Task: estimate the r²SCAN result for tetragonal GeO2 (germanium dioxide) (space group #122).
Answer: volume 16.0 Å³/atom
Measurements on GeO2 (P42/mnm) find a volume of 9.22 Å³/atom (diffraction).

Task: estimate the rev-vdW-DF2 result for Ba5OS4 (space group R-3m).
Answer: volume 29.8 Å³/atom

Task: estimate the r²SCAN+rVV10 result for tetragonal Al2SeS2 (space group #109).
Answer: volume 24.0 Å³/atom

Task: estimate the r²SCAN result for orthorhombic NaAg6Al6 (space group #71).
Answer: volume 17.5 Å³/atom

Task: estimate the r²SCAN+rVV10 result for monoclinic NbSeSCl2 (space group #12).
Answer: volume 22.6 Å³/atom

Q: What does r²SCAN give for hexagonal Lu3CdC2 (space group #194)?
A: The volume is 19.4 Å³/atom.

Q: What does r²SCAN give for cubic Ca6SnO8 (space group #225)?
A: The volume is 14.4 Å³/atom.

Q: What does r²SCAN give for hexagonal dinickel silicide?
A: The volume is 10.7 Å³/atom.
When it is measured, the volume is 10.51 Å³/atom (diffraction).

Task: estimate the r²SCAN result for trigonal Li6MgPb2 (space group #164).
Answer: volume 18.7 Å³/atom

Task: estimate the r²SCAN result for Rb4CdCl6 (space group R-3c).
Answer: volume 32.0 Å³/atom
As measured, Rb4CdCl6 (R-3c) has a volume of 31.61 Å³/atom (diffraction).

Task: estimate the r²SCAN result for orthorhombic KSrNb2O6F (space group #46).
Answer: volume 13.9 Å³/atom
Experimentally, KSrNb2O6F (Immm) has a volume of 15.00 Å³/atom (298 K, diffraction).

Task: estimate the r²SCAN result for tetragonal Ga2SbP (space group #122).
Answer: volume 24.1 Å³/atom